Simulation summary

With r2SCAN, we obtain for a (1 0 -1) slab of monoclinic KNa<sub>4</sub>(CN<sub>2</sub>)<sub>2</sub>(N<sub>3</sub>) (C2/m, No. 12) an E<sub>surf</sub> of 1.8 J/m².

With DD-r2SCANH with spin-orbit coupling, we obtain for hexagonal Mg<sub>2</sub>W<sub>3</sub>O<sub>8</sub> (P6<sub>3</sub>mc, No. 186) a calculated band gap of 3.5 eV.

With r2SCAN, we obtain for trigonal Ni<sub>3</sub>GeSi<sub>5</sub> (P3m1, No. 156) a volume per atom of 13 Å3/atom.

With perturbation theory (r2SCAN), we obtain for rhombohedral GeS (R-3m, No. 166) (temperature: 300, bands: hse06, carriers: holes, doping: 19) an electronic dielectric constant supplied to AMSET of 12.3.

Calculations on tetragonal HoRuAsO (P4/nmm, No. 129) with r2SCAN yield a ρ<sub>calc</sub> of 9.21 g cm⁻³, an E<sub>compound</sub> − E<sub>competing</sub> phases of -30 meV/atom and a total DOS at the Fermi energy of 0.23 per eV per atom.

Calculations on KTiO(NO3)3 (P21) with r2SCAN+rVV10 yield a shear modulus of elasticity of 9 GPa and a Young's modulus of 22 GPa.

With vdW-DF3-opt2, we obtain for orthorhombic CsCdInS<sub>3</sub> (Cmcm, No. 63) a magnetic moment per atom of 0.0 μB/atom.

In experiments on Mg3Bi2 (P-3m1), the thermal conductivity is 2.36 W/(m K) (in the basal plane, 300 K, less the electrons' part, PPMS thermal transport). With Boltzmann equation in r2SCAN, we obtain for Mg3Bi2 (P42/nmc) a proportion of κ<sub>L</sub> due to wave-like phonon tunnelling at 300 K (Boltzmann equation, r2SCAN) of 4.54 %, a highest-to-lowest directional ratio of lattice thermal conductivity κ<sub>l</sub> at 300 K obtained by solving the BTE with r2SCAN force constants of 2.83, a worst-direction phonon thermal conductivity k<sub>ph</sub> at 300 K (Boltzmann transport, r2SCAN) of 1.10 W m-1 K-1, an average relative linewidth ⟨Γ/ω⟩ at 300 K from the r2SCAN phonon Boltzmann equation of 2.30 % and a Tr(κ<sub>L</sub>)/3 at 300 K from DFT (r2SCAN) and the Boltzmann transport equation of 2.44 W m-1 K-1.